Ti3GaN2 in P63/mmc | PBEsol | V/N: 11.5 Å^3/atom
BiInO3 in Pna21 | HSE06 | V/N: 14.2 Å^3/atom [measured: volume = 13.99 Å³/atom (diffraction)]